Simulation summary

| formula | space group | theory | compression modulus [GPa] | experiment |
|---|---|---|---|---|
| rhombohedral Pt3Cu2 intermetallic | R-3m, rhombohedral | PET-OMAD-S (machine-learned potential) | 220 | - |
| tetragonal AgSc2CSn | P4/mmm, tetragonal | MACE-MPA-0 (machine-learned potential) | 100 | - |
| CdPb4S3Se2 | I4/mmm | PBEsol | 52 | - |
| triclinic Sn2HfGe3Se12 | P1, triclinic | MACE-MPA-0 (machine-learned potential) | 10 | - |
| triclinic C12H24N2Se2 | P-1, triclinic | rVV10 | 12 | - |
| In4AlP2Sb3 | Imm2 | PET-MAD-S 1.6 (machine-learned potential) | 53 | - |
| monoclinic Mg2HfZrN4 (magnesium hafnium zirconium nitride) | P2/m, monoclinic | PET-OMAD-S+D3(BJ) (machine-learned potential) | 188 | - |
| Ti4Ru2NiAl9 | P4mm | PBEsol | 139 | - |
| trigonal SrCa2N2 (strontium calcium nitride) | P-3m1, trigonal | r2SCAN | 70 | - |
| rhombohedral ZrGeO4 | R-3m, rhombohedral | MACE-MPA-0 (machine-learned potential) | 212 | ZrGeO4 (I41/a): bulk modulus 238 GPa (high-pressure angle-dispersive powder X-ray diffraction) |
| tetragonal Tl8Al intermetallic | I4/mmm, tetragonal | PBEsol | 38 | - |
| tetragonal Be2SnSiP4 | I-4, tetragonal | PET-OMAD-S (machine-learned potential) | 83 | - |
| monoclinic FeCo3Pd3 intermetallic | Cm, monoclinic | PET-OMat-S (machine-learned potential) | 145 | - |
| tetragonal Ti2Mo5 intermetallic | I4/mmm, tetragonal | PBEsol | 221 | - |
| tetragonal Ra2SH2 | I4/mmm, tetragonal | PBEsol | 38 | - |
| trigonal Ti2C (titanium carbide) | P-3m1, trigonal | PBEsol | 141 | - |